DFT results

With r²SCAN, we obtain for cubic Si4GeC3 (P-43m) an average volume per atom of 12.7 A^3/atom. With HSE, we obtain for orthorhombic Lu2InGaN4 (Amm2) an average volume per atom of 15.1 A^3/atom. As measured, TaV2 (Fd-3m) has a volume of 15.29 Å³/atom (diffraction). With HSE, we obtain for C15 TaV2 (Fd-3m) an average volume per atom of 14.7 A^3/atom. Calculations on cubic double perovskite Sr2AlNbO6 with r²SCAN yield an average volume per atom of 11.8 A^3/atom. With r²SCAN, we obtain for cubic Sr4O3 (P-43m) an average volume per atom of 26.5 A^3/atom. In experiments on LuTaO4 (P2/c), the volume is 11.92 Å³/atom (diffraction). With GGA-PBEsol, we obtain for M'-LuTaO4 (P2/c) an average volume per atom of 11.8 A^3/atom. Calculations on tetragonal Mg2CdZnTe4 (P-4m2) with r²SCAN yield an average volume per atom of 32.8 A^3/atom. With r2SCAN+rVV10, we obtain for trigonal Mg2CdO3 (P-3m1) (at 6 gigapascals) an average volume per atom of 10.1 A^3/atom. Calculations on beta1-Ni3Si with MACE-MPA-0 (machine-learned potential) yield an average volume per atom of 10.8 A^3/atom. Experimentally, unstrained BaSiF6 (R-3m) has a volume of 13.08 Å³/atom (diffraction). With r²SCAN, we obtain for rhombohedral BaSiF6 (R-3m) (+1% [0001] uniaxial strain) an average volume per atom of 13.1 A^3/atom. Calculations on orthorhombic Ta4Nb4MnFe (Cmmm) (+1.6% [010] uniaxial strain) with r²SCAN yield an average volume per atom of 16.5 A^3/atom. Calculations on rhombohedral AuGePSe (R3m) with OFR2 yield an average volume per atom of 22.5 A^3/atom. With PET-OMat-S (machine-learned potential), we obtain for orthorhombic Ga3AlPAs3 (Pmm2) (+1.5% [010] uniaxial strain) an average volume per atom of 23.2 A^3/atom. With SevenNet-l3i5 (machine-learned potential), we obtain for tetragonal Ta2W2Mo (I4mm) (+2% [100] uniaxial strain) an average volume per atom of 16.8 A^3/atom. In the lab, SiO2 (P3221) shows a volume of 12.55 Å³/atom (diffraction). With r²SCAN, we obtain for orthorhombic SiO2 (Pna21) an average volume per atom of 14.8 A^3/atom. With HSE, we obtain for tetragonal Sc3RuAl2 (P4/mmm) an average volume per atom of 18.2 A^3/atom.